Computed values

Task: estimate the SevenNet-0 (machine-learned potential) result for Pt8GeSi7 (Pm) ((100) plane strained biaxially by +1.5%).
Answer: average volume per atom 16 Å^3/atom

Task: estimate the PBE result for TiWCo4 (F-43m).
Answer: average volume per atom 12 Å^3/atom

Task: estimate the PBE result for Mg5Zn2O7 (I4/mmm) (+1.2% [001] uniaxial strain).
Answer: average volume per atom 10 Å^3/atom

Q: What does GFN1-xTB (tight binding) give for InGa2As3 (P3m1) (-0.8% biaxial strain in the (10-10) plane)?
A: The average volume per atom is 24 Å^3/atom.

Task: estimate the PBEsol result for NbMoAl10 (R-3).
Answer: average volume per atom 16 Å^3/atom

Q: What does r2SCAN give for Nb2CN (P4/mmm) (+4.5% [100] uniaxial strain)?
A: The average volume per atom is 11 Å^3/atom.

Q: What does MACE-MPA-0+D3(BJ) (machine-learned potential) give for Zr3TiO6Se2 (Pm) (at 6 GPa)?
A: The average volume per atom is 14 Å^3/atom.

Task: estimate the PBE result for PbSc2TiO6 (R32) (at 9 GPa).
Answer: average volume per atom 12 Å^3/atom

Q: What does PET-MAD-S 1.6 (machine-learned potential) give for CuAu-type InGaP2?
A: The average volume per atom is 23 Å^3/atom.

Task: estimate the PBE result for cubic barium metatitanate (Pm-3m).
Answer: average volume per atom 13 Å^3/atom
Experiment gives it a volume of 13.14 Å³/atom (298 K, diffraction).

Q: What does LDA give for CdZnSn2O6 (R3)?
A: The average volume per atom is 12 Å^3/atom.

Q: What does PBEsol give for SiSn (Pm-3m)?
A: The average volume per atom is 20 Å^3/atom.

Task: estimate the PBE+D3(BJ) result for TaSnTe4 (P3m1).
Answer: average volume per atom 29 Å^3/atom

Task: estimate the PBE result for Mg3Cd3Zn2S8 (C2/m) (at 3 GPa).
Answer: average volume per atom 18 Å^3/atom

Q: What does GFN1-xTB (tight binding) give for Ni3Si (Pm-3m) (at 5 GPa)?
A: The average volume per atom is 12 Å^3/atom.

Task: estimate the PET-OMAD-S (machine-learned potential) result for ZrTi2VSi4 (Pmmm) (at 12 GPa).
Answer: average volume per atom 13 Å^3/atom